Calculated properties

In2 Ni1 (#225) by OFR2 → mean atomic volume 19.2 Å³ per atom
MgHgZnSe3 (P3m1), -2% biaxial strain in the (11-20) plane by PET-MAD-S 1.6 (machine-learned potential) → mean atomic volume 25.7 Å³ per atom
Ag2 Ge1 Sc1 (#123) by PBEsol → mean atomic volume 17.6 Å³ per atom
Cd1 Mg3 S2 Te3 Zn1 (#8), ε_biax = -0.8% in the (001) plane by r2SCAN → mean atomic volume 28.2 Å³ per atom
Pb1 S1 Se1 Sn1 (#160) by SevenNet-0 (machine-learned potential) → mean atomic volume 27.6 Å³ per atom
Al3 Sc3 Si2 Zn1 (#189) by PBEsol → mean atomic volume 16.8 Å³ per atom
Al1 Ga2 P3 (#119), ε_biax = +0.75% in the (001) plane by r2SCAN → mean atomic volume 20.5 Å³ per atom
Pt1 Ta1 (#129), ε_biax = -3% in the (100) plane by PBEsol → mean atomic volume 16.1 Å³ per atom
P2 Y1 Zr1 (#123) by r²SCAN+D3(BJ) → mean atomic volume 20.1 Å³ per atom
Mn1 Pt2 Ta1 (#69) by PET-OMat-S (machine-learned potential) → mean atomic volume 15.3 Å³ per atom
Mn1 S2 (#166) by optB86b-vdW → mean atomic volume 17.8 Å³ per atom [measured: Mn1 S2 (Pa-3): volume 18.76 Å³/atom (diffraction)]
Ga2AlP2Sb (I-4m2) by PET-OMat-S (machine-learned potential) → mean atomic volume 23.6 Å³ per atom